Computed values

Crystal  Symmetry  System  Method  Remark  Result  experimental value
Cu5S4Te  R3m  -  MACE-MPA-0 (machine-learned potential)  -  volume per atom 19.3 A^3/atom  -
ZrSn2S5Se  P3m1  biaxially strained by -0.8% in the (0001) plane  rVV10  -  elastic strain energy 1.332 meV per atom; average in-plane stress (σxx + σyy)/2 (tensile > 0) -1.125 GPa  -
Nb6PdRh  Pm-3  -  DFT-PBEsol  -  average DOS within approximately ±0.4 eV of the Fermi level 0.984 states/eV per atom; Voigt–Reuss–Hill shear modulus 82.58 GPa; Young's modulus (Voigt–Reuss–Hill average) 219.2 GPa; maximum zone-centre phonon frequency ω_max of the modelled cell 265.8 cm-1; energy relative to the composition-weighted average of Nb3Rh and Nb3Pd in their Pm-3n forms -0.586 meV per atom; Poisson's ratio (Voigt–Reuss–Hill average) 0.328  -
HfNbSn2S4Se4  P-1  -  HSE06+D3(BJ)  -  average DOS within approximately ±0.4 eV of the Fermi level 0.170 states/eV per atom  -
Ag4HfTe3S  Cm  -  DFT-HSE06  -  theoretical density 6.495 g/cm^3; average nearest-neighbor distance ⟨dNN⟩ 2.622 Å; lattice parameter along the a axis 9.008 Å; length of lattice vector b 9.191 Å; c 7.676 Å; β (conventional cell) 124.5 °  -
Sr3As2O8  R-3m  -  DFT-r2SCAN  -  theoretical density 4.964 g/cm^3; average nearest-neighbor distance ⟨dNN⟩ 1.866 Å; lattice parameter along the a axis 5.588 Å; c 20.06 Å; mean nearest-neighbour (NN) distance of arsenic for a coordination number of 4 1.689 Å  -
HfZr4S3Se7  P3m1  -  r2SCAN+D3(BJ)  -  theoretical density 5.364 g/cm^3; average nearest-neighbor distance ⟨dNN⟩ 2.634 Å; lattice parameter along the a axis 3.744 Å; c 30.41 Å; Zr-site bond length averaged over the 6 nearest neighbours 2.642 Å  -
LaAg2Al2  I4/mmm  under 3 GPa  LAK  -  average DOS within approximately ±0.2 eV of the Fermi level 0.536 states/eV per atom  -
Mg2GeO4  Cmc21  at 5 GPa  rigid-ion Morse (force field)  -  volume per atom 9.4 A^3/atom  Mg2GeO4 (Fd-3m) at ambient pressure: volume = 10.01 Å³/atom (diffraction)
MnFe2Al3  Cmmm  -  DFT-PBEsol  -  polycrystalline longitudinal sound velocity 6.694 km/s; aggregate shear-wave velocity VS 3.727 km/s; ΘD (elastic) 533.9 K  -
LuCoZn  Imma  -  DFT-PBEsol  -  frequency of the lowest Γ-point optical mode (negative values denote imaginary frequencies) 68.64 cm-1  -
RbInO2  R3m  -  DFT-r2SCAN  doubtful  reciprocal of the direction-averaged inverse hole effective mass 1.887 m0  -
BiTaO4  C2/c  -  DFT-r2SCAN  -  mean nearest-neighbour (NN) distance of tantalum for a coordination number of 4 1.931 Å  -
Ba3GeO5  P-43m  -  HSE12  -  computed bandgap 4.30 eV  -
Ba2SrS3  Immm  -  DFT-r2SCAN  -  lattice parameter along the a axis 4.444 Å; length of lattice vector b 6.317 Å; c 13.38 Å; theoretical density 4.053 g/cm^3; average nearest-neighbor distance ⟨dNN⟩ 3.109 Å  -
Sr2PdPtGe6  Amm2  -  DFT (LDA)  -  average DOS within approximately ±0.2 eV of the Fermi level 0.330 states/eV per atom  -
BaCdOSe  P63mc  -0.75% biaxial strain in the (0001) plane  DFT (LDA)  -  volume per atom 23.5 A^3/atom  -
Cu2TeBr6  R-3  -  r2SCAN+D3(BJ)  -  frequency of the lowest Γ-point optical mode (negative values denote imaginary frequencies) 44.98 cm-1  -
LiPd5As  P4/mmm  -  SCAN  doubtful  average DOS within approximately ±0.2 eV of the Fermi level 0.412 states/eV per atom  -
C15 NbCr2  -  -  DFT (LDA)  -  average DOS within approximately ±0.4 eV of the Fermi level 1.139 states/eV per atom  -
Ba2Sc2O5  C2/m  -  DD-r2SCANH  -  computed lowest direct bandgap 6.330 eV  -
ZrMnCoGe  F-43m  biaxially strained by -1.5% in the (001) plane  r2SCAN+rVV10  -  volume per atom 13.1 A^3/atom  -
MgY3GaSi  I4/mmm  -  DFT-HSE06  -  formation enthalpy -0.44 eV atom⁻¹  -
K3ScBr6  C2/m  -  r2SCAN+D3(BJ)-ATM  doubtful: it includes the strain energy of another functional's geometry  formation enthalpy -2.15 eV atom⁻¹  -